Computed values

When antifluorite Li$_2$Te is calculated with PBEsol (remark: without LO-TO splitting), the highest-frequency Γ mode without LO–TO splitting is 305 1/cm.
When AlScY$_6$N$_8$ (space group C2/m) (+1% equibiaxial strain in (001)) is calculated with PET-MAD-S 1.6+D3(BJ) (machine-learned potential), the mean atomic volume is 14 A^3/atom.
We ran PBEsol on cubic SrTiO3 (space group Pm-3m) (-1% uniaxial strain along [001]) and found that its ρ$_{calc}$ is 5.181 g cm⁻³, its average distance from each atom to its closest neighbor is 2.101 Å, its minimum distance from Sr to its nearest neighbors is 2.744 Å, its maximum distance from Sr to its first-shell neighbors is 2.761 Å and its mean strain normal to the load axis is 0.233 %. As measured, unstrained SrTiO3 (perovskite, Pm-3m) has a density of 5.12 g/cm³ (from unit-cell volume).
We ran r²SCAN on CsCl-type CoFe and found that its enthalpy of formation is -0.2 eV/atom.
When Mg2Hg2Se3Te (space group P3m1) is calculated with PET-MAD-S 1.6 (machine-learned potential), the mean atomic volume is 30 A^3/atom.
We ran PBEsol on PtMn$_3$N (space group P$\bar{4}$m2) (-1.2% equibiaxial strain in (001)) and found that its lattice parameter along the a axis is 3.805 Å, its length of lattice vector c is 3.844 Å, its ρ$_{calc}$ is 11.16 g cm⁻³, its average distance from each atom to its closest neighbor is 2.053 Å, its minimum distance from N to its nearest neighbors is 1.906 Å and its maximum distance from N to its first-shell neighbors is 1.922 Å.
When B2 CsBr (under an applied pressure of 6 GPa) is calculated with HSE06@PBE, the calculated band gap is 5.6 eV. Experiment gives CsBr (Pm-3m) at ambient pressure a band gap of 7.3 eV.
When h-MgO (under an applied pressure of 4 GPa) is calculated with GW (G₀W₀@PBE), the calculated minimum direct band gap is 5.977 eV. As measured, MgO (Fm-3m) at ambient pressure has a band gap of 7.8 eV (direct).
We ran PBE on IrMgSr$_2$O$_6$ (space group Fm$\bar{3}$m) (-3.6% equibiaxial strain in (001)) (remark: not the ground state) and found that its density of electronic states g(E) within roughly 0.2 eV on either side of the Fermi level is 0.512 states/eV per atom, its spin polarization near E$_F$ is -0.32 %, its largest local magnetic moment (spin contribution) is 0.627 μB and its mean in-plane stress (negative in compression) is -11.13 GPa.
When PbHfBa$_2$O$_6$ (space group P4/mmm) (under an applied pressure of 8 GPa) is calculated with PBEsol, the mean atomic volume is 14 A^3/atom.
When cubic GeTe is calculated with GW (G₀W₀@PBEsol) (remark: doubtful: the gap is so narrow that the bands may be crossed or inverted), the calculated band gap is 0.1 eV. In the lab, GeTe (distorted rock salt, R3m) shows a band gap of 0.6 eV.
When CsCl-type CdSm (space group Pm$\bar{3}$m) is calculated with MACE-MPA-0 (machine-learned potential), the mean atomic volume is 28 A^3/atom. Measurements on CdSm (Pm-3m) find a volume of 27.44 Å³/atom (diffraction).
We ran PBE on Au$_5$In$_3$Se$_4$ (space group C2/m) and found that its enthalpy of formation is -0.1 eV/atom.
When AlAgCoIr (space group F$\bar{4}$3m) is calculated with PBE, the enthalpy of formation is 0.0 eV/atom.
When IrRhO$_4$ (space group Cmmm) (under an applied pressure of 8 GPa) is calculated with PET-OMAD-S (machine-learned potential), the mean atomic volume is 10 A^3/atom.
When AgCd$_2$Sr (space group P4/mmm) is calculated with PBEsol, the softest optical mode frequency at q = 0 (negative if unstable) is 77.37 1/cm.